DFT results

AgSbTeO6 in No. 163
functional: HSE
calculated band-gap energy: 1.90 eV

MnGa4 intermetallic in No. 229
functional: r²SCAN
shear elastic modulus: 68 GPa
Young modulus: 162 GPa

MgHgZn2S4 in I-42m
functional: r2SCAN+rVV10
magnetic moment per atom: 0.00 μB per atom

thulium copper tungsten oxide TmCuW2O8 in No. 13
functional: HSE
mass per unit volume: 8.27 g/cm^3
energy relative to competing phases: 50 meV/atom

pyrophanite (manganese(II) titanate) in No. 148, (0001)-oriented surface
functional: r2SCAN+U+rVV10
E_surf: 1.12 J m⁻²

ReCd11As24 in C222
functional: r2SCAN+rVV10
mass per unit volume: 6.04 g/cm^3
cohesive energy (E_coh): 2.69 eV per atom

bismuth indium sulfide BiInS2 in No. 166
functional: r2SCAN+rVV10
magnetic moment per atom: 0.00 μB per atom

Zr2MoIn in P4/mmm
functional: r²SCAN
magnetic moment per atom: 0.00 μB per atom

magnesium tin oxide MgSn2O3 in No. 62
functional: HSE
calculated Eg (direct): 2.11 eV
calculated band-gap energy (incl. SOC): 1.67 eV
mass per unit volume: 5.42 g/cm^3
energy relative to competing phases: 109 meV/atom

mercury antimonide HgSb2 in No. 164, Cl in an interstitial position (Cl_i)
functional: r2SCAN+rVV10
remark: with one Hg atom pushed out of its site
volume change on inserting one Cl atom: 71.1 Å³

silver orthosilicate in No. 86
functional: r2SCAN+rVV10
cell volume per atom: 14.2 Å³ per atom
experiment: volume = 14.75 Å³/atom (diffraction)

potassium iridium oxide K4IrO5 in No. 79
functional: r²SCAN
bulk modulus B0: 30 GPa